First-principles data

Lu3GeSe2 (space group Immm)
functional: optB86b-vdW
density of states within about 0.2 eV of the Fermi level: 0.258 states/eV per atom

ordered Hf0.5Zr0.25Ti0.25O2 (space group Cmm2), under biaxial strain of +2.4% in the (001) plane
functional: r²SCAN+rVV10
energy relative to the unstrained cell: 15.88 meV/atom
mean in-plane stress, positive in tension: 8.526 GPa

InAl3P2As2 (space group P-4m2), -1% uniaxial strain along [110]
functional: DD-RSH-CAM
calculated band gap: 1.96 eV

Ti-Co compound Ti2Co (space group I4/mmm), P = 4 GPa
functional: r²SCAN+rVV10
density of states within about 0.2 eV of the Fermi level: 0.747 states/eV per atom
mean Fermi velocity: 3.478 10⁵ m/s
spin polarisation near the Fermi level: 0.96 %
largest spin moment on one atom: 1.155 μB

Fe6ZnGe (iron zinc germanide) (space group P4/mmm), under biaxial strain of +0.8% in the (001) plane
functional: SevenNet-0 (machine-learned potential)
energy relative to the unstrained cell: 0.605 meV/atom
mean in-plane stress, positive in tension: 0.962 GPa

Mg4CdZnO6 (magnesium cadmium zinc oxide) (space group P2/m)
functional: PET-MAD-S 1.6 (machine-learned potential)
bulk modulus: 158 GPa

Hf-Ga compound Hf2Ga (space group I4/mmm)
functional: PBEsol
density of states within about 0.2 eV of the Fermi level: 0.456 states/eV per atom
mean Fermi velocity: 5.192 10⁵ m/s
shear modulus (Hill average): 47.67 GPa
Young's modulus (Hill average): 126.8 GPa
elastic constant C11: 156.1 GPa
elastic constant C12: 105.8 GPa

Ca2Al2S2Se3 (space group P-3m1)
functional: HSE06+D3
calculated smallest direct gap: 2.121 eV

Co2Sn2Ge (cobalt tin germanide) (space group P-3m1), keeping the Co2Al2Ge lattice
functional: HSE06
calculated band gap: 0.00 eV

AgCuIn2Se4 (space group I-4), at 4 GPa
functional: HSE06
calculated band gap: 0.96 eV
measured: AgCuIn2Se4 (alloy, I-42d): band gap = 1.09 eV (film, 300 K, optical transmission)

Ba4AuGa (space group P4/mmm)
functional: PBEsol
lowest optical phonon at the zone centre (negative if imaginary): 19.73 cm⁻¹
resistivity from phonons at 300 K (in the basal plane): 64.91 μΩ cm
resistivity from phonons at 300 K (along c): 173.9 μΩ cm
electron-phonon coupling constant λ: 0.608
electrons' mean free path at 300 K: 2.733 nm

Rb2TaSI5 (space group I4mm), keeping the Rb2TaSBr5 lattice
functional: HSE06
lowest optical phonon at the zone centre (negative if imaginary): -29.07 cm⁻¹

HfTeSe2S2 (space group P-1)
functional: HSE06+D3(BJ)
calculated smallest direct gap: 1.202 eV

Ga2S2Te (space group I41md), -3% uniaxial strain along [100]
functional: HSE03
calculated smallest direct gap: 2.790 eV

Li2HfI6 (space group R-3)
functional: vdW-DF3-opt2
formation energy: -1.39 eV per atom

Co-Ir compound CoIr7 (space group Fm-3m)
functional: WC
magnetic moment: 0.30 μB per atom

L12 TaIr3 (space group Pm-3m)
functional: r2SCAN
remark: without LO-TO splitting
highest zone-center phonon: 178 cm⁻¹

Sc2SiSe (space group C2/m)
functional: PET-OMat-S (machine-learned potential)
volume: 20.7 Å³ per atom

Sn5Ge4Pb3 (space group P3m1)
functional: HSE06
calculated band gap: 0.00 eV

Hf4PbGe (hafnium lead germanide) (space group I422)
functional: HSE06
volume: 21.2 Å³ per atom

MgAu2GeS2Se2 (space group C2)
functional: HSE12
calculated band gap: 2.22 eV

H3F2 (space group P1), P = 4.5 GPa
functional: PET-OMAD-S+D3(BJ) (machine-learned potential)
volume: 7.8 Å³ per atom

BeHg2Zn2Se5 (space group I-4m2), -2.4% uniaxial strain along [100]
functional: r2SCAN
remark: without LO-TO splitting
highest zone-center phonon: 482 cm⁻¹

Ca2CdTe3 (calcium cadmium telluride) (space group P-3m1), keeping the Ca2MgTe3 lattice
functional: r²SCAN+D4
calculated band gap: 1.53 eV

ZrRu3C (zirconium ruthenium carbide) (space group Pm-3m)
functional: optB86b-vdW
remark: without LO-TO splitting
highest zone-center phonon: 535 cm⁻¹

Mo-Ag compound MoAg (space group P2_1/m)
functional: HSE12s+SOC
calculated band gap: 0.00 eV

Al2NP (space group Pmn2_1), under biaxial strain of -1.5% in the (001) plane
functional: TPSS
calculated band gap: 0.33 eV

Ba3Sb2 (tribarium diantimonide) (space group P-3m1)
functional: PBEsol
remark: doubtful: the gap is so narrow that the bands may be inverted
hole mass (harmonic mean over directions): 0.235 m_e

Mg-Au-Al compound MgAu2Al (space group P6_3/mmc)
functional: HSE06
lowest optical phonon at the zone centre (negative if imaginary): 42.56 cm⁻¹

IrPtCu6 (space group P4/mmm)
functional: r2SCAN
formation energy: -0.02 eV per atom

Cd3Se2Te (space group P3m1)
functional: r2SCAN
formation energy: -0.68 eV per atom

ordered AgIn0.5Ga0.5S2 (space group I-42m)
functional: HSE06
calculated smallest direct gap: 1.560 eV